Calculated properties

Calculations on tantalum oxide (Ta2O5) [Pmm2, orthorhombic] with LDA yield a calculated smallest direct gap of 2.578 eV. Experimentally, Ta2O5 (Amm2) has a band gap of 4.0 eV (powder, diffuse reflectance).
Calculations on SiGe5 [I-4m2, tetragonal] with PBEsol yield a calculated smallest direct gap of 0.448 eV.
With GW (G0W0 from PBE), we obtain for ordered TiSi0.5Ge0.5N2O [P1, triclinic] (+1% equibiaxial strain in (001)) a calculated smallest direct gap of 4.312 eV.
With rSCAN, we obtain for strontium tin titanium oxide (Sr2SnTiO6) [I4/m, tetragonal] a calculated smallest direct gap of 3.574 eV.
Calculations on Pb3Zn3STe5 [P3m1] with PBEsol+D3(BJ) yield a calculated smallest direct gap of 1.215 eV.
Calculations on BN [P-6m2, hexagonal] (+3% equibiaxial strain in (0001)) with LDA yield a calculated smallest direct gap of 4.082 eV. In the lab, BN (hexagonal (layered), P63/mmc) shows a smallest direct gap of 6.42 eV (film, 300 K, photocurrent excitation spectroscopy).
With PBE+D3(BJ), we obtain for chalcopyrite InCuTe2 (+0.75% equibiaxial strain in (100)) (remark: doubtful: the gap is so narrow that the bands may be crossed or inverted) a calculated smallest direct gap of 0.031 eV. When unstrained InCuTe2 (chalcopyrite, I-42d) is measured, the band gap is 0.95 eV (298 K).
Calculations on GeC3O8 [C2, monoclinic] (in the unit cell of SiC3O8) with HSE06 yield a calculated smallest direct gap of 6.497 eV.
With GFN1-xTB (tight binding), we obtain for ordered W0.5Mo0.5S0.75Se1.25 [Pm, monoclinic] (-1.2% equibiaxial strain in (001)) a calculated smallest direct gap of 1.415 eV.
With PBE, we obtain for monoclinic BiBaO3 [C2/m, monoclinic] (remark: doubtful: the gap is so narrow that the bands may be crossed or inverted) a calculated smallest direct gap of 0.871 eV.
With PBEsol, we obtain for strontium lead titanium oxide (SrPbTi2O6) [P4/mmm, tetragonal] (-1% equibiaxial strain in (001)) a calculated smallest direct gap of 2.054 eV.
Calculations on In3GaS4 [I-42m] with r2SCAN yield a calculated smallest direct gap of 0.381 eV.